First-principles data

| formula | space group | case | method | remark | result | observed |
|---|---|---|---|---|---|---|
| Zr2ZnAs (zirconium zinc arsenide) | P21/m, no. 11 | - | r2SCAN | - | shear modulus μ 77 GPa; E 192 GPa | - |
| K2SiS3 | P-1, no. 2 | - | HSE06 | - | mean atomic volume 28.0 Å3/atom | - |
| Sc4C2Br5 | C2/m | - | r²SCAN+rVV10 | - | degree of elongation of the equilibrium particle shape 1.98; flatness of the crystal's equilibrium form 1.189; fraction of the Wulff shape covered by the predominant {hkl} family 41 %; weighted surface energy γ̄ (Wulff shape) 0.37 J/m²; formation energy of a 5-nanometer particle -1.415 eV atom⁻¹; equilibrium morphology sphericity 0.79 | - |
| L12 LaPb3 | Pm-3m | - | r2SCAN | - | net magnetization 0.00 μ_B/atom | - |
| L11 AgSbTe2 | - | - | r2SCAN | - | mean atomic volume 28.4 Å3/atom | AgSbTe2 (P4/mmm): volume 27.91 Å³/atom (293 K, diffraction) |
| CeNi4Zn intermetallic | P-6m2, no. 187 | - | r²SCAN+rVV10 | - | formation enthalpy -0.29 eV atom⁻¹ | - |
| HgCd2Se3 | Cc | - | HSE06 | - | calculated Eg 0.93 eV | - |
| Zr5Pb3 intermetallic | P63/mcm, no. 193 | (10-10)-oriented surface | r²SCAN+rVV10 | - | work function Φ 4.28 eV | - |
| MgPd2 | Pnma | - | RPBE | - | H adsorption energy (RPBE) -0.423 eV; CO adsorption energy (RPBE) -1.44 eV; E_ads(H) − E_ads(CO) (RPBE) 1.02 eV | - |
| Sm2Pd2Cd intermetallic | P4/mbm, no. 127 | - | r²SCAN+rVV10 | - | mean atomic volume 22.4 Å3/atom | - |
| BiTiNbO6 (bismuth titanium niobium oxide) | P1, no. 1 | - | HSE06 | - | calculated minimum direct band gap 3.74 eV; calculated band gap with SOC 3.39 eV | - |
| Cu2CdSiSe3S | Cm | (001) surface | DD-RSH-CAM, as a correction to r²SCAN+rVV10 | - | depth of the valence band maximum below the vacuum level from DD-RSH-CAM 5.76 eV; E_vac − E_CBM (DD-RSH-CAM) 3.40 eV | - |
| C40 NbSi2 | P6222, no. 180 | (11-21)-oriented surface | LDA | - | work function Φ 4.55 eV | NbSi2 (P6222): work function 4.34 eV |
| La5B2N6 | C2/m, no. 12 | (311)-oriented surface | RPBE | - | O adsorption energy (RPBE) -2.275 eV | - |
| Ti3N (titanium nitride) | R-3c, no. 167 | (01-12)-oriented surface | r2SCAN | - | work function Φ 3.88 eV | - |
| MgBeSn2As4 (magnesium beryllium tin arsenide) | I-4, no. 82 | (112)-oriented surface | r²SCAN+rVV10 | may be polar | E_surf 0.96 J/m² | - |